DFT results

At the r2SCAN meta-GGA level, cubic AgIn2 [#225] shows a volume of 24 Å³/atom. As measured, AgIn2 (I4/mcm) has a volume of 22.17 Å³/atom (diffraction).
At the HSE06 hybrid DFT level, K2PdF6 [P-3m1] shows a computed band gap of 4.6 eV.
According to DFT-LDA, tetragonal MgIn2S4 [#82] has a computed band gap of 1.8 eV.
According to r2SCAN meta-GGA, orthorhombic RaCu2Cl6 [#71] (remark: doubtful: it relaxed to a cell whose proportions differ from the given one's by over 8%) has a computed band gap of 0.0 eV.
At the HSE06 hybrid DFT level, orthorhombic PdCd [#51] (remark: doubtful: it includes the strain energy of another functional's geometry) shows a formation energy of -0.6 eV/atom.
At the r2SCAN meta-GGA level, In2GaAlO6 [P-6m2] shows a lattice constant a of 3.293 Å, a lattice constant c of 11.97 Å, a density of 6.237 g/cm³, a mean distance to the nearest neighbour of 1.962 Å, a shortest distance from O to its first shell of neighbours of 1.867 Å and a longest distance from O to its first shell of neighbours of 2.183 Å.
At the AM05 level, orthorhombic Sc2Se2Te [#71] (+1% biaxial strain in the (100) plane) shows an energy relative to the unstrained cell of 1.664 meV/atom and a mean in-plane stress, positive in tension of 1.002 GPa.
At the r2SCAN meta-GGA level, cubic IrPb2 [#225] shows a volume of 24 Å³/atom.
At the PET-OMAD-S (machine-learned potential) level, cubic BaMg [#221] (remark: without LO-TO splitting) shows a highest zone-center phonon frequency of 154 cm-1.
At the EAM (force field) level, TiAg3 [P63/mmc] (+2% biaxial strain in the (0001) plane, other dimensions held) shows a lowest optical phonon at the zone centre (negative if imaginary) of 61.04 cm⁻¹.
According to DFT (PBEsol), fluorite-type PtGa2 [Fm-3m] (+2% uniaxial strain along [001]) has a phonon-limited resistivity at 300 K of 11 μΩ cm. In the lab, unstrained PtGa2 (Fm-3m) shows a resistivity of 19.05 μΩ cm (single crystal, 293 K, four-probe).
According to r2SCAN+D3(BJ)-ATM, SrHgO2 [P63/mmc] has a formation energy of -1.9 eV/atom.
At the SCAN+rVV10 level, rhombohedral CsN3 [#166] shows a volume of 27 Å³/atom.
According to DFT (PBEsol), orthorhombic BaScAgS2Se [#63] (at 1 GPa) has a lowest optical phonon at the zone centre (negative if imaginary) of 41.70 cm⁻¹.
At the DFT (PBEsol) level, monoclinic In2Ga [#12] shows a mean distance from the Ga site to its 12 nearest neighbours of 3.190 Å.
According to MS1, tetragonal InGa2P3 [#119] (+2.4% biaxial strain in the (001) plane) has a computed smallest direct gap of 1.349 eV.
According to HSE03, orthorhombic V2W2CN3 [#25] has a density of states within about 0.2 eV of the Fermi level of 0.240 states/eV per atom.
At the HSE12 level, trigonal Si2GeSSe5 [#156] shows a computed smallest direct gap of 1.624 eV.
According to DFT-LDA, monoclinic TiZr2S6 [#12] (remark: doubtful) has a mean electron effective mass of 0.68 m_e.
At the r2SCAN+D3(BJ) level, tetragonal ScBiO2I2 [#99] shows a mean electron effective mass of 3.18 m_e.
According to r2SCAN meta-GGA, orthorhombic Cu2SiS2Te [#44] (at 12 GPa) has a lowest optical phonon at the zone centre (negative if imaginary) of 57.37 cm⁻¹.
At the PET-OMat-S (machine-learned potential) level, orthorhombic GaAl3N3P [#38] shows a lowest optical phonon at the zone centre (negative if imaginary) of 115.7 cm⁻¹.
According to r2SCAN meta-GGA, tetragonal Mn2Fe2Ni [#107] (+1% uniaxial strain along [001]) has a mean transverse strain of -0.628 %.
At the PET-OMAD-S (machine-learned potential) level, ScAlN2 [R3m] (at 3 GPa) shows a mean lattice thermal conductivity at 300 K of 89.00 W/(m K), a lattice thermal conductivity across the c axis at 300 K of 104.3 W/(m K), a lattice thermal conductivity along the c axis at 300 K of 58.34 W/(m K) and a mean lattice thermal conductivity at 300 K with a single isotope of each element of 89.08 W/(m K).